SnTe2 (#141), neutral Te vacancy defect (Vac_Te), 24-atom host supercell by DFT (r2SCAN) → D(E) averaged from about 0.4 eV below to about 0.4 eV above EF 0.371 states/eV per atom
WNbSe3Te (#156), neutral W vacancy defect (Vac_W), 24-atom host supercell by optB88-vdW → D(E) averaged from about 0.4 eV below to about 0.4 eV above EF 0.640 states/eV per atom
Nb2C (#164) by PET-MAD-S 1.6 (machine-learned potential) → mean atomic volume 14.2 Å³ per atom
NbVAs4 (#8) by DFT (PBE) → mean atomic volume 17.4 Å³ per atom
Ca6SnGeO2 (Fm-3m) by hybrid DFT (HSE06) → calculated bandgap 0.40 eV
Hf2Ti2CN3 (#166) by DFT (r2SCAN) → D(E) averaged from about 0.2 eV below to about 0.2 eV above EF 0.332 states/eV per atom
GaAs (110) surface, thickness t = 8.0 Å by DFT (PBE) → E_vac − E_CBM 3.95 eV [expt.: electron affinity = 4.07 eV (single crystal, (110) face, photoelectric threshold minus gap)]
InGaSb2 (11-20) surface (#156), thickness t = 8.9 Å by PET-MAD-S 1.6+D3(BJ) (machine-learned potential) → surface formation energy 0.54 J/m2
NaSi2 (001) surface (#213), thickness t = 6.4 Å by rSCAN → E_vac − E_CBM 3.97 eV
YCu (Pm-3m) by DFT (r2SCAN) → B0 75 GPa [expt.: bulk modulus = 70.1 GPa (single crystal, from measured single-crystal elastic constants)]
InSe (#160) by PBE+D3(BJ) → lattice constant a 4.025 Å, c 24.82 Å, density ρ 5.543 g/cc, nearest-neighbor distance averaged over all atoms 2.655 Å, mean layer spacing 8.274 Å [expt.: a = 4.002, c = 24.961 Å (γ, single crystal), density = 5.53 g/cm³ (rhombohedral)]
TaNb2N3 (Amm2), (010) surface, 7.4 Å film by DFT (r2SCAN) → D(E) averaged from about 0.2 eV below to about 0.2 eV above EF 0.491 states/eV per atom